DFT results

DFT-r2SCAN predicts that Ba₃Y₄O₉ in R3 has a volume of 17.1 Å³ per atom.
DFT-PBEsol gives SrTeH₆ in C2/m (remark: doubtful) a volume of 20.5 Å³ per atom.
EAM (force field) predicts that Pt₂Ni₂Cu₅Al in C2 has a volume of 12.1 Å³ per atom.
r²SCAN+D3(BJ) gives BaRa₃F₈ in Pm3̄m a volume of 21.1 Å³ per atom.
DFT-r2SCAN predicts that Zr₃Se₂ in Fmmm has a volume of 22.4 Å³ per atom.
DFT-PBEsol predicts that LaAlO3 in Imma has a volume of 10.8 Å³ per atom. Experiment gives LaAlO3 (Pm-3m) a volume of 11.11 Å³/atom (diffraction).
SevenNet-l3i5 (machine-learned potential) gives Mg₂Cu₃Ga in P6₃/mmc a volume of 15.0 Å³ per atom.
TM gives Ag₂In₂STe₃ in C2 (remark: doubtful: this method may have relaxed the cell to another structure than the given one) a volume of 29.8 Å³ per atom.